At the r2SCAN level, a neutral N vacancy (site 8 of 8) in monoclinic yttrium scandium indium nitride (Y3Sc2In3N8) in Cm (32-atom cell, from the pure elements) shows a formation energy of 2.84 eV.
According to LDA, Ag-site Hg in orthorhombic silver sulfide (AgS2) in Fmmm (1 in 10) has an average DOS within approximately ±0.4 eV of the Fermi level of 0.206 states/eV per atom.
At the LDA level, trigonal TaMo3S3Se5 in P3m1 shows an average DOS within approximately ±0.4 eV of the Fermi level of 0.234 states/eV per atom.
At the HSE06 level, the (010) facet of monoclinic nickel silver selenide (NiAgSe3) in C2/m (5.8 Å film) (remark: doubtful) shows a computed E_g of 0.41 eV.
At the PBEsol level, the (100) surface of KAg2VO4 in I-42m (8.7 Å film) shows a computed E_g of 0.92 eV.
At the r2SCAN+rVV10 level, trigonal TeP2O6ClF in P3 shows a volume per atom of 15.8 Å³ per atom.
At the PBEsol level, the (110) surface of Zr3AuC in Cmcm (9.7 Å film) shows a work function of 3.17 eV.
According to PET-MAD-S 1.6 (machine-learned potential), tetragonal intermetallic CuAl4 (110) in I4/mmm (4.0 Å film) has a γ_surf of 1.21 J/m².
According to r2SCAN, Sn-site Cd in tetragonal intermetallic MgSc2Sn in P4/mmm (1 in 8) has a unit-cell edge length a of 4.538 Å, a c-axis length of 4.312 Å, an average bond length at the dopant site (12 nearest neighbors) of 3.135 Å and a relative change in volume per atom of 0.007 %.
According to PBEsol, the (010) facet of monoclinic lead tin sulfide (PbSnS2) in C2/m (16.4 Å film) (remark: doubtful: the cells may differ in a second way, such as a distortion that only some of them made, so their differences needn't come from the stated change) has an E_vac − E_CBM of 3.79 eV.
According to LDA, monoclinic ordered In7.5Ga4.5Te6Se5As in Cm (close pair) (remark: doubtful: it includes the strain energy of another functional's geometry) has a binding energy E_b of the defect pair (negative for attraction) of -0.182 eV.
According to HSE06, a neutral N vacancy (site 2 of 7) in orthorhombic yttrium scandium indium nitride (Y3Sc2In2N7) in Imm2 (28-atom cell) has a computed maximum bandgap in the neighbourhood of the Fermi energy of 0.863 eV and a computed E_gap (HOMO-LUMO) of 0.000 eV.
At the r2SCAN level, a neutral Ti self-interstitial in trigonal titanium tungsten phosphide (TiWP2) in P-3m1 (36-atom cell, from the pure elements) shows a formation energy of 3.18 eV.
At the BEEF-vdW level, the (100) facet of tetragonal calcium cobalt phosphide (CaCo2P2) in P4/nmm (11.5 Å film) shows a work function of 4.06 eV.
At the HISS level, tetragonal intermetallic Co4Ni5 (001) in I4/mmm (6.9 Å film) (remark: doubtful: the run may have ended in a false, metastable or unconverged electronic or spin state) shows a work function of 3.96 eV.
According to r2SCAN+rVV10, a sheet of WTe2 in Pmn21 (1 layer) has a work function of 4.65 eV. In the lab, WTe2 (Pmn21) shows a work function of 4.9 eV ((001) face, laser ARPES).
According to HISS, a 2D sheet of hexagonal germanium monosulfide in P6_3mc (2 layers) (remark: doubtful) has an E_vac − E_VBM of 7.09 eV. In experiments on GeS (orthorhombic layered, Pnma), the ionisation energy is 5.74 eV (XPS).
According to HSEsol, the (001) surface of AuSn in Pnma (8.3 Å film) (remark: doubtful: it includes the strain energy of another functional's geometry) has a γ_surf of 0.66 J/m².
According to HSE06, tetragonal intermetallic Rh8Ni (110) in I4/mmm (22.5 Å film) has a computed E_g of 0.00 eV.
According to PBEsol, a (110) film of Ir4Rh4Ni (about 11 Å thick (on the ordered crystal's own axes), with Pd for the outermost Ir) has an average nearest-neighbor distance of 2.610 Å, a geometric thickness (center to center of the outermost atoms) of 9.358 Å and a nearest-neighbor distance between a substituted site and the rest of the film of 2.639 Å.
According to TM, a neutral Co vacancy in orthorhombic calcium cobalt copper nitride (Ca2CoCuN2) in Pmmm (24-atom cell) has a total magnetization of the cell of 1.015 μB and a maximum spin magnetic moment on a single atom of 1.292 μB.
At the r2SCAN level, a neutral N vacancy (next to 3 Ga and 1 In) in InGa3ScAlN6 in R3 (24-atom cell) shows an average nearest-neighbor outward relaxation at the defect site of -0.057 Å and a displacement d_max of the most displaced host atom of 0.324 Å.
According to PBEsol, Fe5Pt2Pd2Ni in P4mm (remark: without LO-TO splitting) has a top zone-centre optical mode of 277 cm^-1.
According to PET-OMat-S (machine-learned potential), cubic intermetallic RuZn6 in Fm-3m has an isotropic shear modulus μ (Hill approximation) of 51.39 GPa, an E_Hill of 132.5 GPa, a C11 of 149.4 GPa, a C12 of 82.31 GPa, a C44 of 68.40 GPa and a polycrystalline Poisson's ratio ν (Hill average) of 0.289.